Calculations on Ca$_2$FP [R$\bar{3}$m] with HSE yield a calculated minimum direct energy gap of 1.96 eV.
Calculations on CaCoO$_6$Si$_2$ [C2/c] with r2SCAN+U yield a calculated minimum direct energy gap of 3.66 eV.
Calculations on AsNaZn [P4/nmm] with HSE yield a calculated minimum direct energy gap of 1.22 eV.
Calculations on Na2BeSiO4 [P21/c] with HSE yield a calculated minimum direct energy gap of 6.66 eV.
With HSE, we obtain for chalcopyrite copper indium diselenide [I$\bar{4}$2d] a calculated minimum direct energy gap of 0.75 eV and a calculated band gap with SOC of 0.66 eV. In the lab, it shows a band gap of 1.04 eV (chalcopyrite, 300 K) and a band gap of 1.0 eV.
With HSE, we obtain for Bi$_2$ClInS$_4$ [C2/m] a calculated minimum direct energy gap of 2.41 eV.
Calculations on BaO$_6$TeV [P$\bar{3}$1c] with HSE yield a calculated minimum direct energy gap of 3.20 eV.
Calculations on BaIn$_2$O$_4$ [P6$_3$22] with HSE yield a calculated minimum direct energy gap of 2.82 eV and a calculated band gap with SOC of 2.80 eV. Experiment gives BaIn2O4 (monoclinic, P21/c) a band gap of 2.8 eV (powder, diffuse reflectance).
With r2SCAN+U, we obtain for β-sodium ferrite a calculated minimum direct energy gap of 3.57 eV.
With r²SCAN, we obtain for Ca$_4$O$_9$Ta$_2$ [P$\bar{3}$c1] a calculated minimum direct energy gap of 5.09 eV and a calculated band gap with SOC of 5.03 eV.
With HSE, we obtain for In$_3$Os [P4$_2$/mnm] a calculated minimum direct energy gap of 1.22 eV.
With HSE, we obtain for In$_2$Se$_4$Sr [Fddd] a calculated minimum direct energy gap of 2.55 eV and a calculated band gap with SOC of 2.44 eV.
With HSE, we obtain for AgBaHoS$_3$ [C2/m] (remark: 4f levels left out) a calculated minimum direct energy gap of 1.92 eV and a calculated band gap with SOC of 1.85 eV.
Calculations on Ba4Ti3O10 [Fmm2] with r²SCAN yield a calculated minimum direct energy gap of 3.01 eV.
Calculations on O$_4$SbTa [Pnna] with HSE yield a calculated minimum direct energy gap of 4.19 eV. When O4SbTa (Pna21) is measured, the band gap is 3.7 eV (powder, diffuse reflectance).
With r2SCAN+rVV10, we obtain for olivine-type Mg$_2$Se$_4$Si a calculated minimum direct energy gap of 2.58 eV.